perfluoropentacene (P21/c), (010) in-plane biaxial strain of -1% / HSE06+D3 / theoretical bandgap energy: 1.14 eV; vs lab value: C22F14 (P21/c): band gap = 2.5 eV (film, 10 nm)
MnPt7 (I4/mmm), +1.5% strain along [110], no Poisson relaxation / PBEsol+DMFT / theoretical bandgap energy: 0.00 eV
niobium mononitride (I41md) / PBEsol0 / theoretical bandgap energy: 1.50 eV; vs lab value: NbN (phase not stated): band gap = 0 eV (a metal, no gap)
α-quartz SiO2 (P3221) / GW (G0W0 from PBEsol) / theoretical bandgap energy: 8.83 eV; vs lab value: band gap = 9.0 eV (quartz, approximate)
FrRb2TaTe4 (I-42m), I-42m order / HSE / theoretical bandgap energy: 2.09 eV
NdBiSbO4I (I4/mmm) / GGA-PBEsol / theoretical bandgap energy: 0.00 eV
V3MoC4 (P4/mmm), lattice fixed to that of V3CrC4 / HSEsol / theoretical bandgap energy: 0.00 eV
Ca4N2HCl (R-3m), lattice fixed to that of Sr4N2HCl / HSE / theoretical bandgap energy: 3.18 eV
InGa4Al2Sb7 (R3m), (0001) in-plane biaxial strain of -4.5% / HSE / theoretical bandgap energy: 0.62 eV
ScGaAl2O6 (P-3m1), +3% uniaxial strain along [0001] / PBE0 / theoretical bandgap energy: 5.88 eV
Ba2BiTaO6 (R-3), at a pressure of 6 GPa / GGA-PBEsol / theoretical bandgap energy: 2.26 eV; vs lab value: Ba2BiTaO6 (R-3): band gap = 3.2 eV (film, 40 nm, optical absorption)
indium(III) phosphide, sheared by +6.75% between the [001] and [110] axes / GGA-PBEsol / theoretical bandgap energy: 0.32 eV; vs lab value: unstrained InP (cubic (-43m), F-43m): band gap = 1.35 eV